r2SCAN meta-GGA predicts that In4Al2As5Sb in Cm has an enthalpy of formation of -0.42 eV atom⁻¹.
GGA-PBEsol predicts that Ti2GaB in P63/mmc, no. 194 has an enthalpy of formation of -0.45 eV atom⁻¹.
GGA-PBEsol predicts that MoTaSi2 in R-3m, no. 166 has an enthalpy of formation of 0.08 eV atom⁻¹.
GGA-PBE predicts that TaNbP2 in Cm, no. 8 has an enthalpy of formation of -0.70 eV atom⁻¹.
LAK gives Li3WF6 in Fm-3m, no. 225 (remark: doubtful: it includes the strain energy of another functional's geometry) an enthalpy of formation of -2.43 eV atom⁻¹.
r2SCAN meta-GGA predicts that Ga2NP in P-6m2, no. 187 (remark: doubtful: it includes the strain energy of another functional's geometry) has an enthalpy of formation of 0.29 eV atom⁻¹.
MACE-MPA-0 (machine-learned potential) predicts that AgPd2AuGe2 in P3m1, no. 156 has an enthalpy of formation of -0.15 eV atom⁻¹.
PBE+U predicts that GdNi8P5 in Pmmn, no. 59 has an enthalpy of formation of -0.65 eV atom⁻¹.
GGA-PBE gives a sheet of WMoS4 an enthalpy of formation of -0.86 eV atom⁻¹.
PBE+U gives MgZnFe4O8 in R3m, no. 160 an enthalpy of formation of -1.93 eV atom⁻¹.
MACE-MPA-0+D3(BJ) (machine-learned potential) predicts that La2Se2HI in Pmm2, no. 25 has an enthalpy of formation of -1.68 eV atom⁻¹.
DFT-LDA predicts that W3MoS4Se4 in Pm (remark: doubtful: it includes the strain energy of another functional's geometry) has an enthalpy of formation of -0.84 eV atom⁻¹.
PBE+U predicts that LiCo2F7 in C2/c, no. 15 has an enthalpy of formation of -2.40 eV atom⁻¹.
r2SCAN+rVV10 predicts that Sn4S3Se5 in P3m1, no. 156 (remark: doubtful: it includes the strain energy of another functional's geometry) has an enthalpy of formation of -0.18 eV atom⁻¹.
GGA-PBE predicts that SnSi4C in Cm, no. 8 has an enthalpy of formation of 0.38 eV atom⁻¹.
GGA-PBEsol gives AgGaOS in R3m, no. 160 an enthalpy of formation of -0.64 eV atom⁻¹.
GGA-PBEsol predicts that AgAl3 in P4/mmm, no. 123 has an enthalpy of formation of -0.03 eV atom⁻¹.
MACE-MPA-0 (machine-learned potential) gives BiTaO4 in I41/amd, no. 141 an enthalpy of formation of -2.26 eV atom⁻¹.
GGA-PBEsol gives In5GaP6 in P3m1, no. 156 an enthalpy of formation of -0.22 eV atom⁻¹.
PET-OMat-S (machine-learned potential) predicts that AlNbAs2Br2 in P2/m, no. 10 (remark: doubtful: it includes the strain energy of another functional's geometry) has an enthalpy of formation of -0.31 eV atom⁻¹.
WC predicts that HfW4NbC6 in P3m1, no. 156 has an enthalpy of formation of -0.16 eV atom⁻¹.
GGA-PBEsol predicts that Sr2PH in P3m1, no. 156 has an enthalpy of formation of -0.79 eV atom⁻¹.
GGA-PBEsol gives RbCsAu6S4 in Cm (remark: doubtful: it includes the strain energy of another functional's geometry) an enthalpy of formation of -0.25 eV atom⁻¹.
GGA-PBE gives Li2VF6 in P-3m1, no. 164 (remark: doubtful: it includes the strain energy of another functional's geometry) an enthalpy of formation of -2.86 eV atom⁻¹.
revPBE predicts that HfNbSi2 in Pmc21, no. 26 (remark: doubtful: it includes the strain energy of another functional's geometry) has an enthalpy of formation of -0.67 eV atom⁻¹.
GGA-PBEsol predicts that vacancy-ordered double perovskite Cs2WCl6 has an enthalpy of formation of -1.45 eV atom⁻¹. In the lab, it shows a formation enthalpy of -1446 kJ/mol (298 K, combustion calorimetry).
SevenNet-0 (machine-learned potential) gives CuAl2-type CuIn2 in I4/mcm an enthalpy of formation of 0.00 eV atom⁻¹.
GGA-PBEsol gives MgHgSnGeO6 in R3, no. 146 an enthalpy of formation of -1.68 eV atom⁻¹.
r2SCAN meta-GGA predicts that hR3-CaSi2 (starting from R-3m structure 1) has an enthalpy of formation of -0.42 eV atom⁻¹. When CaSi2 (6-layer polytype, R-3m) is measured, the formation enthalpy is -113.4 kJ/mol (powder, 298 K, Knudsen effusion mass spectrometry and microbalance).
vdW-DF-C09 predicts that Al3B5N8 in Imm2, no. 44 (remark: doubtful: it includes the strain energy of another functional's geometry) has an enthalpy of formation of -1.06 eV atom⁻¹.
GGA-PBE predicts that LuScSi2O7 in C2, no. 5 has an enthalpy of formation of -3.17 eV atom⁻¹.
TPSS predicts that SnGe in P63/mmc, no. 194 (remark: doubtful: it relaxed to a cell whose proportions differ from the given one's by over 8%) has an enthalpy of formation of 0.13 eV atom⁻¹.